DFT results

crystal  space group  case  method  theoretical min. direct gap [eV]  experiment
ordered Sn0.75Ge0.25S0.25Se1.75  -  freestanding sheet  HSE06+D3(BJ)  1.249  -
PbSi5N8  Pm  -  HSE06@PBE  3.026  -
ordered Cd0.25Zn0.75Te  Cm  biaxially strained by -2.25% in the (001) plane, cell otherwise fixed  RPBE  0.987  -
tetragonal PbTiO3  P4mm  -  GLLB-SC  3.681  -
Li4MoCrO8  Amm2  -  GGA-PBE  2.785  -
Ga4Al3As7  Cm  Cm order with 43% unlike pairs  r2SCAN+rVV10  1.546  -
boron nitride  F-43m  -  HSE06 hybrid DFT  10.60  BN (hexagonal (h-BN), P63/mmc): smallest direct gap = 6.45 eV (film, doped, 300 K, photocurrent excitation spectroscopy)
SnHfSr2O6  C2/m  pressure: 8 GPa  HSE06@PBE  6.542  -
ordered Cd0.5Zn0.5SnO2  P4mm  -  optB88-vdW+U  1.323  -
AgO4I  I-42m  (001) biaxial strain, ε = +0.5%  HSE06 hybrid DFT  2.319  -
trigonal selenium  -  -  HSE06 hybrid DFT  1.147  smallest direct gap = 1.95 eV (at an unstated temperature)
GeSiO4  P21  -1.5% uniaxial strain along [100]  GGA-PBEsol  4.141  -